First-principles data

At the GAM level, orthorhombic ZrPdGe [Pnma] shows an atomic volume of 17.3 Å³ per atom. At the MACE-MPA-0+D3(BJ) (machine-learned potential) level, cubic RbBaHgBi [F-43m] shows an atomic volume of 37.7 Å³ per atom. According to DFT (PBEsol), tetragonal CuNiAl4Ru4 [P4/m] has an atomic volume of 12.8 Å³ per atom. At the r²SCAN+rVV10 level, tetragonal Fe4Rh5Zn [P4/mmm] shows an atomic volume of 13.3 Å³ per atom. According to r2SCAN meta-GGA, orthorhombic zinc metasilicate [Pnma] has an atomic volume of 8.3 Å³ per atom. When ZnSiO3 (C2/c) is measured, the volume is 11.05 Å³/atom (diffraction). According to LAK, MgSc2SnSi [Pmc21] has an atomic volume of 21.3 Å³ per atom. According to MACE-MPA-0 (machine-learned potential), V5Mo3 [P4/mmm] has an atomic volume of 14.3 Å³ per atom. According to DFT (PBEsol), monoclinic AuCNS [C2/c] has an atomic volume of 19.0 Å³ per atom. According to rVV10, PdV2S2Se4 [C2/m] has an atomic volume of 20.0 Å³ per atom. According to DFT-LDA, orthorhombic AlGa3Sb2As2 [Amm2] has an atomic volume of 26.7 Å³ per atom. At the DFT (PBEsol) level, trigonal Ca3RuFe2O9 [P-3m1] shows an atomic volume of 10.8 Å³ per atom. According to DFT (PBEsol), hexagonal MnPtGe [P-6m2] has an atomic volume of 14.7 Å³ per atom. According to MACE-MPA-0+D3(BJ) (machine-learned potential), monoclinic Ge3As2P [C2/m] has an atomic volume of 22.2 Å³ per atom. At the LAK level, Mg2Cd2SeTe3 [Pm] shows an atomic volume of 34.0 Å³ per atom. At the Stillinger-Weber (force field) level, orthorhombic cadmium sulphide [Pmmn] shows an atomic volume of 29.3 Å³ per atom. In experiments on CdS (F-43m), the volume is 24.81 Å³/atom (diffraction). According to SevenNet-0 (machine-learned potential), rhombohedral Co4Se3S5 [R3] has an atomic volume of 14.8 Å³ per atom. At the DFT (PBEsol) level, cubic Sc4P3N [Pm-3m] shows an atomic volume of 16.5 Å³ per atom. At the DFT (PBEsol) level, monoclinic Mg2CdSe3 [Cc] shows an atomic volume of 26.7 Å³ per atom. According to PET-OMAD-S+D3(BJ) (machine-learned potential), Al2SeSTe [Cc] has an atomic volume of 24.7 Å³ per atom. According to SevenNet-0 (machine-learned potential), tetragonal CaMgGe [P4/nmm] has an atomic volume of 23.9 Å³ per atom. At the r2SCAN meta-GGA level, orthorhombic SrGa2Te4 [Cccm] shows an atomic volume of 33.8 Å³ per atom. When it is measured, the volume is 32.54 Å³/atom (diffraction). According to WC, tetragonal Sr4Zn [I4/mmm] has an atomic volume of 38.3 Å³ per atom. At the MACE-MPA-0 (machine-learned potential) level, Ba3In2Bi3Sb [Cm] shows an atomic volume of 38.6 Å³ per atom. According to HSE06 hybrid DFT, monoclinic MgMnF4 [C2/c] has an atomic volume of 11.6 Å³ per atom.